Computed values

LiBeP (P4/nmm) by DFT-HSE06 -> atomic volume 12.9 Å^3/atom [experimental value: volume 13.15 Å³/atom (diffraction)]